1. LiAc4HgGe2 (space group R-3m), +3% uniaxial strain along [0001]: WC density of states within about 0.2 eV of the Fermi energy 0.994 states/eV per atom
2. InN: TPSS average volume per atom 16.0 Å³/atom; vs measured: volume = 15.39 Å³/atom (diffraction)